DFT results

triclinic Sr5Ti5O13 (P-1, no. 2) | r²SCAN | bulk modulus B: 140 GPa
orthorhombic Sr2PtAgSn2 (Pmc21, no. 26) | r²SCAN | bulk modulus B: 61 GPa
triclinic YAsS4 (P-1, no. 2) | r²SCAN+rVV10 | bulk modulus B: 22 GPa
hexagonal Ti2GeN (P63/mmc, no. 194) | r²SCAN | bulk modulus B: 180 GPa
triclinic Ti6VO12 (P1, no. 1) | r²SCAN+U | bulk modulus B: 205 GPa
hexagonal Hf5CuSn3 (P63/mcm, no. 193) | r²SCAN | bulk modulus B: 125 GPa
tetragonal Ba3Sc2O5Cl2 (I4/mmm, no. 139) | r²SCAN | bulk modulus B: 73 GPa
α-copper(II) metavanadate (P-1, no. 2) | r²SCAN+U+rVV10 | bulk modulus B: 97 GPa
orthorhombic Ti3CBi (Cmcm, no. 63) | r²SCAN | bulk modulus B: 120 GPa
tetragonal Li2SrCl4 (I-42d, no. 122) | r²SCAN | bulk modulus B: 28 GPa
triclinic CuC6N2H16Br4 (P-1, no. 2) | r²SCAN+rVV10 | bulk modulus B: 13 GPa
orthorhombic LaPS (Pnma, no. 62) | r²SCAN | bulk modulus B: 73 GPa
spinel magnesium thiochromite | r²SCAN | bulk modulus B: 88 GPa
triclinic GaSiO3 (P1, no. 1) | r²SCAN | bulk modulus B: 33 GPa
Bi6TaO12 (R-3) | r²SCAN | bulk modulus B: 76 GPa
cubic CrIn4 (Im-3m, no. 229) | r²SCAN | bulk modulus B: 51 GPa
rhombohedral iron trifluoride | r²SCAN | bulk modulus B: 24 GPa [expt.: bulk modulus = 14 GPa (time-of-flight neutron powder diffraction to 8.28 GPa)]
triclinic Li2Cr4Si4O13 (P-1, no. 2) | r²SCAN+U | bulk modulus B: 82 GPa
tetragonal KAlTe2 (I4/mcm, no. 140) | r²SCAN+rVV10 | bulk modulus B: 24 GPa
cubic NbV2O7 (Pa-3, no. 205) | r²SCAN+U | bulk modulus B: 85 GPa
CaV2O(PO4)2 (Pnma) | r²SCAN+U | bulk modulus B: 100 GPa
orthorhombic Ba3WN4 (Pbca, no. 61) | r²SCAN | bulk modulus B: 49 GPa
Cr5Al8 (R3m) | r²SCAN | bulk modulus B: 92 GPa
tetragonal Al2SnTe (I-42d, no. 122) | r²SCAN+rVV10 | bulk modulus B: 48 GPa
monoclinic Mg2Cd3TeS4 (C2, no. 5) | r²SCAN | bulk modulus B: 55 GPa
rhombohedral Ho2Fe3Al (R-3m, no. 166) | r²SCAN | bulk modulus B: 88 GPa
rhombohedral FeCrO3 (R-3, no. 148) | r²SCAN | bulk modulus B: 220 GPa
monoclinic NaGeSbO5 (C2/c, no. 15) | r²SCAN | bulk modulus B: 104 GPa
hexagonal Ta4GaC3 (P63/mmc, no. 194) | r²SCAN | bulk modulus B: 254 GPa
Ti2NbSi2 (P4/mbm) | r²SCAN | bulk modulus B: 167 GPa
gamma-TiH (P42/mmc) | r²SCAN | bulk modulus B: 137 GPa
perovskite dysprosium orthochromite | r²SCAN+U | bulk modulus B: 211 GPa